Experiment gives unstrained Sr3Ru2O7 (I4/mmm) a volume of 12.96 Å³/atom (diffraction). SRO327 (space group No. 139) (biaxially strained by -1.5% in the (100) plane) was studied in PET-OMat-S (machine-learned potential), where its volume equals 13.2 Å³ per atom.

Within PBEsol, molybdenum monoarsenide (space group No. 109) (biaxially strained by -0.5% in the (001) plane) is found to have a volume of 15.8 Å³ per atom.

Within PBE, GeNiPd (space group No. 156) (biaxially strained by -0.8% in the (0001) plane) is found to have a volume of 14.3 Å³ per atom.

Within PBEsol, ordered Si0.5Ge0.125Sn0.375 (space group No. 160) (biaxially strained by -0.8% in the (0001) plane) is found to have a volume of 25.0 Å³ per atom.

AlGa2N4Y (space group No. 111) was studied in PBEsol, where its volume equals 12.6 Å³ per atom.

Within PBEsol, Ge4NiPd3 (space group No. 6) (under 5 GPa pressure) is found to have a volume of 14.7 Å³ per atom.

Cd2Sn2S3Te (space group Pmmm) (at 2 GPa) was studied in SevenNet-l3i5 (machine-learned potential), where its volume equals 23.7 Å³ per atom.

Experiment gives CsPbBr3 (Pnma) a volume of 39.66 Å³/atom (293 K, diffraction). orthorhombic caesium lead bromide was studied in PBEsol, where its volume equals 36.6 Å³ per atom.

ordered PbZnSe0.5S0.5Te (space group No. 156) was studied in optB88-vdW+U, where its volume equals 33.2 Å³ per atom.

As measured, unstrained HfN (Fm-3m) has a volume of 11.53 Å³/atom (diffraction). rock-salt hafnium(III) nitride (space group No. 225) (uniaxial strain ε = -2% along [001]) was studied in PBE, where its volume equals 11.5 Å³ per atom.

Within PET-OMat-S (machine-learned potential), AgAu2Pd (space group No. 216) is found to have a volume of 17.3 Å³ per atom.

Within PBEsol, AuMn (space group No. 221) (remark: not the ground state) is found to have a volume of 15.9 Å³ per atom.

Within PBEsol, AlBN2 (space group P3m1) (-1.5% biaxial strain in the (0001) plane) is found to have a volume of 7.9 Å³ per atom.

ordered Ge0.75Si0.25 (space group No. 156) was studied in PBE, where its volume equals 22.8 Å³ per atom.

In experiments on PtAl2 (Fm-3m), the volume is 17.20 Å³/atom (diffraction). fluorite-type platinum dialuminide was studied in r2SCAN, where its volume equals 17.2 Å³ per atom.

PbZnSnSe4 (space group I-4) (-1% uniaxial strain along [001]) was studied in r2SCAN, where its volume equals 31.3 Å³ per atom.